Calculated properties

When the (100) Ni2TlS2 surface in I4/mmm, No. 139 (7.4 Å thick film) is calculated with DFT-PBE (remark: doubtful: it includes the strain energy of another functional's geometry), the γ_surf is 0.31 J/m2.

When the neutral oxygen vacancy (site 2 of 4) in GaNbO4 in Pmc2_1, No. 26 (supercell of 24 atoms) is calculated with PBE0@PBE (remark: doubtful), the theoretical largest eigenvalue gap in the neighborhood of the Fermi level is 2.474 eV.

When a substitutional gallium impurity at the aluminum site in TiTaAlC in P-3m1, No. 164 (substitution level 1/8) is calculated with r2SCAN+SOC, the density of electronic states g(E) within roughly 0.4 eV on either side of the Fermi level is 0.299 states/eV per atom.

When Sc4AlGaN6 in C2/m, No. 12 is calculated with DFT-PBEsol, the volume is 10.5 A^3/atom.

When the (100) surface of HfTiGa2As2 in C2 (6.7 Å film) is calculated with DFT-PBE, the electron work function is 4.27 eV.

When neutral interstitial oxygen in CdO in P4_2/mnm, No. 136 (supercell of 32 atoms) is calculated with DFT-r2SCAN, the theoretical largest eigenvalue gap in the neighborhood of the Fermi level is 0.370 eV and the theoretical E_gap (HOMO-LUMO) is 0.370 eV. Experiment gives undoped CdO (Fm-3m) an optical gap of 2.3 eV (direct).

We ran PET-OMAD-S (machine-learned potential) on the neutral gold vacancy in L12 Pd3Au (Au-rich limit, 32-atom supercell) and found that its E_f is 1.77 eV.

We ran MACE-MPA-0 (machine-learned potential) on a substitutional tungsten impurity at the vanadium site in cubic Laves phase HfV2 (substitution level 1/16) and found that its substitutional energy is -0.41 eV.

We ran DFT-PBE on Sr2FeO4 in I4/mmm, No. 139 and found that its maximum local spin moment is 2.753 μ_B. When it is measured, the ordered moment is 2.65 μB (for Fe, 1.8 K, neutron powder diffraction).

When WZr2MoSe8 in Pmm2, No. 25 is calculated with DFT-r2SCAN, the density of electronic states g(E) within roughly 0.4 eV on either side of the Fermi level is 0.487 states/eV per atom.

When the (110) Li2PtSb surface in F-43m, No. 216 (4.5 Å thick film) is calculated with DFT-PBE, the density of electronic states g(E) within roughly 0.2 eV on either side of the Fermi level is 0.415 states/eV per atom.

When a freestanding sheet of ZnSiS3 in R3m, No. 160 (thickness of 2 layers) is calculated with optB88-vdW (remark: doubtful), the electron work function is 6.57 eV.